{"compound": "P2O2Te", "space_group": "I4/mmm", "method": "r2SCAN+D3(BJ)-ATM", "volume per atom [Å³/atom]": 14.1}
{"compound": "Ag3As11", "space_group": "Cm", "method": "HSEsol", "volume per atom [Å³/atom]": 24.2}
{"compound": "RuPSe", "space_group": "P21/c", "system": "at 12 GPa", "method": "DFT-r2SCAN", "volume per atom [Å³/atom]": 15.4}
{"compound": "TiCo2Ni", "space_group": "Cmmm", "method": "DFT-r2SCAN", "remark": "doubtful", "volume per atom [Å³/atom]": 11.6}
{"compound": "CaSnTe2", "space_group": "P4/mmm", "system": "(001)-plane biaxial strain: -3%", "method": "DFT-r2SCAN", "volume per atom [Å³/atom]": 30.9}
{"compound": "LaAg4Al2", "space_group": "I4/mmm", "method": "PET-OMat-S (machine-learned potential)", "volume per atom [Å³/atom]": 19.7}
{"compound": "ordered GaP0.75Sb0.25", "space_group": "I-42m", "method": "PET-OMat-S (machine-learned potential)", "volume per atom [Å³/atom]": 22.9}
{"compound": "MnAl5", "space_group": "P-62m", "system": "(0001)-plane biaxial strain: +0.5%", "method": "DFT-r2SCAN", "volume per atom [Å³/atom]": 14.2}
{"compound": "Cs4ZnAsP", "space_group": "R3m", "method": "DFT (LDA)", "volume per atom [Å³/atom]": 39.9}
{"compound": "TiNiP", "space_group": "P-6m2", "method": "DFT-PBEsol", "volume per atom [Å³/atom]": 12.8}
{"compound": "ordered In0.2Al0.8Sb0.2P0.8", "space_group": "Cm", "method": "r2SCAN+SOC", "volume per atom [Å³/atom]": 23.1}
{"compound": "NaYRuH6", "space_group": "F-43m", "method": "PET-OMAD-S (machine-learned potential)", "volume per atom [Å³/atom]": 9.3}
{"compound": "ordered Cd0.5Hg0.5S0.25Se0.25Te0.5", "space_group": "Cmm2", "method": "DFT-r2SCAN", "volume per atom [Å³/atom]": 31.2}
{"compound": "IrPS", "space_group": "Pmn2_1", "method": "DFT-PBEsol", "volume per atom [Å³/atom]": 15.4}
{"compound": "ScSbO4", "space_group": "I41/a", "method": "DFT-r2SCAN", "volume per atom [Å³/atom]": 11.2}
{"compound": "Te3SeO8", "space_group": "C2", "system": "at 2 GPa", "method": "PET-MAD-S 1.6 (machine-learned potential)", "volume per atom [Å³/atom]": 14.0, "lab value": "Te3SeO8 (P-1) at ambient pressure: volume = 14.64 Å³/atom (diffraction)"}